Calculated properties

With DFT (PBEsol), we obtain for 2H-Si0.5Ge0.5 a volume of 21 Å³ per atom.
With AM05, we obtain for hexagonal MnFeP (P-62m) a density of states within about 0.2 eV of the Fermi level of 0.682 states/eV per atom, a spin polarisation near the Fermi level of -73.40 % and a largest spin moment on one atom of 2.728 μB. As measured, MnFeP (Pnma) has an ordered moment of 2.6 μB (for Mn).
With GFN1-xTB (tight binding), we obtain for Co1 Ni2 Si6 (Immm) (+1.5% biaxial strain in the (001) plane) an energy relative to the unstrained cell of 3.048 meV/atom and a mean in-plane stress, positive in tension of 1.863 GPa.
With r2SCAN meta-GGA, we obtain for half-Heusler TiPtGe (F-43m) a lowest optical phonon at the zone centre (negative if imaginary) of 197.0 cm⁻¹.
With EAM (force field), we obtain for Co1 Fe14 Ni1 (Cmmm) (+2% biaxial strain in the (001) plane) a volume of 12 Å³ per atom.
Calculations on ordered GaP0.25As0.75 (P3m1) with DFT (PBE) yield a formation energy of -0.3 eV per atom.
With DFT-LDA, we obtain for Se4 Sn1 Ti1 (P3m1) (P3m1 order with 0% unlike pairs) a calculated band gap of 0.0 eV.
With PBE+D3(BJ), we obtain for Al2B2N2AsP (P-6m2) a volume of 15 Å³ per atom.
Calculations on KAgF2 (P-3m1) with r2SCAN meta-GGA yield a density of 4.623 g/cm³, a mean distance to the nearest neighbour of 2.535 Å, a lattice constant a of 3.481 Å, a lattice constant c of 6.330 Å and a mean distance from the F site to its 6 nearest neighbours of 2.559 Å.
With PET-OMAD-S (machine-learned potential), we obtain for Sb3 Sc1 Se3 Te3 (Cm) (remark: doubtful: it includes the strain energy of another functional's geometry) a formation energy of -0.4 eV per atom.
Calculations on Ca1 Ge1 Mg1 (F-43m) (-3% biaxial strain in the (111) plane) with GW (G0W0@PBE) yield a calculated band gap of 1.0 eV.
Calculations on a sheet of SnGeO4 with PBE+D3(BJ) yield a lowest optical phonon at the zone centre (negative if imaginary) of 114.5 cm⁻¹.
With PET-OMat-S (machine-learned potential), we obtain for ordered Ta0.5Nb0.5B (P2_1/m) (P21/m order with 40% unlike pairs) an energy relative to the Amm2 order of 0.334 meV/atom.
With r2SCAN meta-GGA, we obtain for W4MoN5 (P-6m2) (+1% uniaxial strain along [0001], other dimensions held) a mean distance to the nearest neighbour of 2.188 Å, a shortest distance from W to its first shell of neighbours of 2.155 Å and a longest distance from W to its first shell of neighbours of 2.213 Å.
Calculations on WCrS2Se2 (P3m1) (-2% biaxial strain in the (0001) plane) with PET-MAD-S 1.6+D3(BJ) (machine-learned potential) yield a volume of 18 Å³ per atom.
With DFT (PBE), we obtain for Pt2Si (I4/mmm) (+1% uniaxial strain along [001]) (remark: without LO-TO splitting) a highest zone-center phonon of 319 cm⁻¹.